Simulation summary

HfZr2SiO8 [I-4], at 5 GPa by DFT (PBE) -> computed band gap 4.17 eV
MgSiN2 [R3m, no. 160] by GW (G₀W₀@PBE) -> computed band gap 3.01 eV; vs experiment: MgSiN2 (Pna21): band gap 5.6 eV (X-ray emission and absorption)
CdSb [Pbca, no. 61], +1.5% biaxial strain in (001), no Poisson relaxation by vdW-DF-C09 -> computed band gap 0.00 eV; vs experiment: unstrained CdSb (Pbca): band gap 0.45 eV (300 K, quoted from Ermanis and Miller)
PtPdAuCd [P2/m, no. 10], under biaxial strain of -1.5% in the (001) plane by PW91 -> computed band gap 0.00 eV
MoGeSi [I4mm, no. 107], +2% biaxial strain in (001), no Poisson relaxation by DFT (PBE) -> computed band gap 0.00 eV
ordered WHfS2.5Se1.5 [P3m1, no. 156] by PW91 -> computed band gap 0.00 eV
MgSc2HfO6 [P-3m1, no. 164], with the lattice vectors of MgAl2HfO6 by HSE03 -> computed band gap 4.35 eV
TiVMn2B2 [Fmm2, no. 42], sheared by +4.5% between the [010] and [100] axes by DFT (PBEsol) -> computed band gap 0.00 eV